In the lab, undoped BiS2 (C2/m) shows an optical gap of 1.1 eV (at an unstated temperature, by UV-Vis-NIR spectroscopy). Calculations on the point defect Sb$_{\mathrm{Bi}}$ (site 1 of 2) in monoclinic BiS$_{2}$ [C2/m] (1 in 12) with GW (G0W0@PBEsol) yield a calculated widest band gap in the vicinity of the Fermi level of 1.403 eV and a calculated energy gap between occupied and unoccupied states of 1.403 eV.
With HSE, we obtain for the (010) surface of MnBiS2Cl [Pnma] (7.7 Å film) (remark: not the ground state) an average nearest-neighbor distance ⟨d$_{NN}$⟩ of 2.469 Å, a geometric slab thickness excluding atomic radii of 6.338 Å and a minimum atomic pair distance r$_{min}$ of 2.376 Å.
Measurements on Sc0.20Al0.80N (wurtzite, P63mc) find a band gap of 5.4 eV (film, optical absorption). Calculations on the point defect Er$_{\mathrm{Sc}}$ in tetragonal Al$_{4}$ScN$_{5}$ [I-4m2] (1 in 5) with r²SCAN (remark: doubtful: the run may have ended in a false, metastable or unconverged electronic or spin state) yield a calculated widest band gap in the vicinity of the Fermi level of 1.398 eV and a calculated energy gap between occupied and unoccupied states of 0.000 eV.
Calculations on hexagonal Cu$_{2}$AuY$_{3}$Mg$_{3}$ [P-62m] with GGA-PBEsol yield a formation energy from the elements of -0.35 eV per atom.